Formula, Symmetry, Functional, Shear modulus [GPa], Elastic modulus [GPa], Poisson's coefficient ν, Crystal density [g/cm³], K [GPa], Universal elastic anisotropy (A_U), observed
C₉H₁₂O₃S, P2₁, r²SCAN+rVV10, 6.5, 16.9, 0.29, 1.45, 13.0, 1.7, -
La₂MnGa₆, Fm3̄m, r²SCAN, 44.7, 111, 0.24, 6.78, 70.1, 0.21, -
SrMg2Ga, Cmcm, r²SCAN, 24.9, 60.1, 0.21, 3.23, 33.3, 0.73, -
Na₄Sn₃S₈, C2/c, r²SCAN, 13.0, 34.2, 0.32, 3.19, 29.8, 1.5, density 3.23 g/cm³ (monoclinic)
Yb2Ni12As7, P-6, r²SCAN, 46.2, 126, 0.36, 9.23, 151, 0.18, "bulk modulus 111.3 GPa (powder, synchrotron XRD in a diamond anvil cell)"
yttrium(III) selenide, C2/c, r²SCAN+rVV10, 30.3, 75.6, 0.25, 4.84, 48.6, 0.87, Y2Se3 (Fddd): density 5.13 g/cm³
ordered YAu₂Ga₀.₅Al₁.₅, P4̄m2, r²SCAN, 37.4, 101, 0.35, 9.52, 112, 0.19, -
Co2Ni8Ir, C2/m, r²SCAN, 105, 273, 0.30, 10.7, 230, 1.3, -
BaPr2CoS5, I4/mcm, r²SCAN, 36.5, 92.3, 0.27, 4.97, 65.7, 0.07, -
Co₃TeO₈, P6₃mc, r²SCAN+U, 91.1, 227, 0.25, 5.86, 150, 0.02, -
Ag₂HgGeTeSe₃, Cm, r²SCAN+rVV10, 12.6, 33.9, 0.35, 6.53, 36.4, 1.1, -
VRuP₂, Pmc2₁, r²SCAN, 113, 280, 0.24, 6.60, 175, 0.36, -
Ni₁₂IrGe₃, P4/mmm, r²SCAN, 90.7, 239, 0.32, 10.3, 217, 0.35, -
ordered Cd₀.₅Zn₀.₅S, Pmc2₁, r²SCAN, 23.9, 64.2, 0.34, 4.50, 68.0, 0.22, -
Zr3PtP, Cmcm, r²SCAN, 59.2, 155, 0.31, 8.20, 136, 0.47, -
Ba₈PtO₂, C2/m, r²SCAN+rVV10, 5.5, 14.2, 0.28, 4.08, 10.5, 1.7, -
Ta3W3B4, Amm2, r²SCAN, 218, 533, 0.22, 15.8, 317, 0.09, -
Ba₂YInO₅, Cmc2₁, r²SCAN, 41.1, 107, 0.30, 6.19, 79.3, 1.0, -
Cs2CuBrCl6, I4/mmm, r²SCAN+rVV10, 8.4, 21.9, 0.31, 3.52, 18.7, 2.6, -
TiPd₆Bi, P4/mmm, r²SCAN, 56.1, 151, 0.34, 11.6, 160, 0.23, -
SmCuS₂, P2₁/c, r²SCAN, 44.0, 112, 0.28, 5.97, 83.3, 0.30, -
Cs₂NaC₆N₉, P6₃/m, r²SCAN, 6.4, 16.9, 0.33, 2.58, 15.2, 1.8, -
Mg6CrS8, Fm-3m, r²SCAN, 25.4, 68.0, 0.34, 2.75, 71.1, 1.7, -
ordered LaPt₂Ge₀.₅Si₁.₅, P4̄m2, r²SCAN, 53.8, 144, 0.34, 10.9, 149, 0.92, -